Computed values

Bi2CuO4 (P4/ncc); GGA-PBEsol; atomic volume: 14.8 Å³/atom [experimental value: volume = 15.03 Å³/atom (290 K, diffraction)]
Co20V3B6 (Fm-3m), (1 0 0)-oriented surface; r²SCAN; surface energy γ: 2.90 J/m²